DFT results

[r2SCAN] trigonal titanium carbide Ti3C2 (space group P-3m1): density = 4.61 g cm⁻³, decomposition energy ΔEd (compound minus competing phases) = 55 meV/atom, cohesion energy = 6.70 eV/atom, density of states at the Fermi level = 0.59 per eV per atom
[r2SCAN+rVV10] YPtBi (space group F-43m), (100) surface: WF = 3.84 eV
[r2SCAN+rVV10] (0001)-oriented rhombohedral potassium platinum sulfide KPt2S3 surface (space group R-3m): ionization energy = 3.43 eV
[r2SCAN] tetragonal Fe-Co compound Fe5Co4 (space group I4/mmm): formation enthalpy = -0.20 eV/atom
[r2SCAN] orthorhombic magnesium titanium nitride MgTi2N3 (space group Pnma): average volume per atom = 9.5 Å3/atom
[r2SCAN] orthorhombic Cr-Au compound CrAu5 (space group Cmmm): mean formation energy of a set of vacancies = 0.63 eV
[r2SCAN+rVV10] Sb8Se3 (space group R-3m): formation enthalpy = -0.11 eV/atom
[r2SCAN, against HSE06's band edges] monoclinic Cu2GeS3TeZn (space group Cm), Ru-for-Cu substitution: donor depth below Ec = 0.45 eV, acceptor ionization energy ΔEA from the valence band edge = 0.98 eV, min(ET − EV, EC − ET) for the deepest defect level = 0.45 eV, defect emission peak energy = 0.48 eV, classical capture barrier height in the configuration coordinate diagram = 0.30 eV
[G0W0 from r2SCAN (with r2SCAN's spin-orbit coupling added)] wurtz-stannite Ag2CdS4Si: calculated lowest direct energy gap at the G0W0 level including spin–orbit interaction = 2.39 eV, calculated offset of the smallest direct gap above the band gap in G0W0 with SOC = 0.00 eV
[r2SCANh] La2ZnO4 (space group Pnma): magnetization M = 0.00 Bohr magnetons per atom
[PBEsol] (20-21)-oriented hexagonal indium zirconium nitride InZr3N2 surface (space group P63/mmc): surface energy σ = 1.72 J m-2
[r2SCAN] orthorhombic magnesium rhodium boride Mg5Rh14B10 (space group Fmmm): average volume per atom = 12.6 Å3/atom
[r2SCAN] orthorhombic erbium indium sulfide Er3InS6 (space group Pnnm) (remark: 4f moments left out): magnetization M = 0.00 Bohr magnetons per atom
[r2SCAN] trigonal potassium zirconium oxide K4Zr5O12 (space group P-3m1): depth of the electron polaron state below the conduction band minimum = 1.12 eV, stabilization energy due to electron self-trapping = 0.40 eV, E_CBM − E_level for an electron self-trapped on zirconium = 1.12 eV
[r2SCAN] rhombohedral thallium tungsten oxide Tl6WO12 (space group R-3): density = 10.27 g cm⁻³, decomposition energy ΔEd (compound minus competing phases) = -3 meV/atom, cohesion energy = 3.98 eV/atom
[r2SCAN] (001)-oriented tetragonal potassium palladium selenide KPd6Se2 surface (space group P4/mmm): WF = 1.63 eV
[r2SCAN] ZnTiF6 (space group R-3), (2-1-16) surface: surface energy σ = 0.48 J m-2
[r2SCAN] monoclinic CaN10Si7 (space group Pc): average volume per atom = 11.8 Å3/atom
[r2SCAN+rVV10] (010)-oriented orthorhombic cadmium beryllium selenide CdBe2Se3 surface (space group Fdd2): semi-local DFT electron affinity (EA) = 3.08 eV, VBM depth below vacuum (semi-local functional) = 5.98 eV
[HSE06] Ag3SbS3 (space group P212121): calculated electronic band gap = 2.12 eV; vs expt.: Ag3SbS3 (pyrargyrite, R3c): band gap 1.84 eV (powder, diffuse reflectance spectroscopy)
[r2SCAN+rVV10] LaRh3Ge2 (space group P6/mmm): formation enthalpy = -0.90 eV/atom
[r2SCAN] Ni7Cu2 (space group P-31m): maximum local magnetic moment = 0.74 μ_B, net magnetization = 0.55 T, absolute value of the spin polarization at EF = 72 %, E(lowest non-FM order) − E(FM) = 15 meV per magnetic atom
[HSE06] tetragonal BCu2InSe4 (space group I-4): valence-band Nv*K* at the HSE06 level = 0.8, mh* in the lightest direction (HSE06) = 0.76 mₑ, mh* in the heaviest direction (HSE06) = 0.91 mₑ, HSE06 minimum direct VB1–VB2 splitting near the VBM = 0.05 eV, assured hole Fermi surface complexity factor (HSE06) = 0.8, assured HSE06 hole DOS effective mass = 0.73 mₑ
[r2SCAN] H-type La2O7Si2, interstitial S atom: binding energy of a single interstitial S atom = -2.11 eV, volume occupied by a single inserted S atom = 24.7 Å3, difference in total cell magnetic moment (with minus without one interstitial S atom) = 0.00 μ_B
[r2SCAN] (20-1)-oriented monoclinic Rh-Au-Sn compound Rh2AuSn4 surface (space group C2/m): surface energy σ = 0.82 J m-2
[r2SCAN] Hf3BN2 (space group P-3m1), (01-12) surface: H adsorption energy (r2SCAN) = -0.66 eV, Cl adsorption energy (r2SCAN) = -2.28 eV, r2SCAN adsorption energy of H relative to that of Cl = 1.62 eV
[vdW-DF3-opt2] La2SbI2 (space group P-3m1): average volume per atom = 38.5 Å3/atom
[r2SCAN] tetragonal CaGeIn2N4 (space group I-42m): magnetization M = 0.00 Bohr magnetons per atom
[derived from HSE06, and from the study of doping limits (r2SCAN, against HSE06's band edges)] chalcopyrite AlLiTe2: Fermi energy range ΔEF between the two doping limits = 1.97 eV
[HSE06+D3] Al(CH4ON2)(CH4PO3N2)(CH5PO3N2)2(OH)2 (space group P1): magnetization M = 0.00 Bohr magnetons per atom
[r2SCAN+rVV10] hexagonal GdInO3: shear modulus G = 61 GPa, Young's modulus E = 163 GPa
[r2SCAN+rVV10] orthorhombic PbSe3Te (space group Pnma): formation enthalpy = -0.27 eV/atom